Calculated properties

| Formula | Symmetry | Case | observed | Theory | Remark | Result |
|---|---|---|---|---|---|---|
| Cd5HgSe3Te3 | P3m1 | neutral Se vacancy (site 2 of 3), 36-atom cell | - | r2SCAN meta-GGA | - | calculated widest DOS gap near the Fermi level EF 0.320 eV; calculated E_gap (HOMO-LUMO) 0.320 eV |
| Al₂As₂Sr | P6₃/mmc | neutral native strontium interstitial, periodic cell with 40 atoms | - | r2SCAN meta-GGA | - | calculated widest DOS gap near the Fermi level EF 0.257 eV; calculated E_gap (HOMO-LUMO) 0.257 eV |
| Ag₂CdS₄Si | Pmn2₁ | nickel substitutional on cadmium, 1-in-4 replacement | undoped Ag2CdS4Si (Pmn21): band gap 2.56 eV (powder, diffuse reflectance) | HSE06 hybrid DFT | - | calculated widest DOS gap near the Fermi level EF 1.797 eV; calculated E_gap (HOMO-LUMO) 1.797 eV; net spin magnetisation per cell 2 μ_B; maximum site-projected spin moment 1.633 μ_B |
| CsMg4Bi3 | P4/mmm | - | - | AM05 | - | calculated widest DOS gap near the Fermi level EF 0.671 eV; calculated E_gap (HOMO-LUMO) 0.671 eV |
| ordered Mg₀.₅Cd₀.₅S | P3m1 | - | - | DFT-LDA | - | calculated widest DOS gap near the Fermi level EF 1.618 eV; calculated E_gap (HOMO-LUMO) 1.618 eV |
| rhombohedral BiAlO3 | R3c | Ti substituting for Bi, 1 in 8 | - | DD-r2SCANH | doubtful | calculated widest DOS gap near the Fermi level EF 3.341 eV |
| ordered CdS₀.₂₅Se₀.₇₅ | Pm | - | - | HSE06 hybrid DFT | - | calculated widest DOS gap near the Fermi level EF 1.610 eV; calculated E_gap (HOMO-LUMO) 1.610 eV |
| HfTi2O6 | P1 | neutral O vacancy (site 1 of 6), 36-atom cell | - | HSE06 hybrid DFT | - | calculated widest DOS gap near the Fermi level EF 2.695 eV; maximum site-projected spin moment 0.684 μ_B |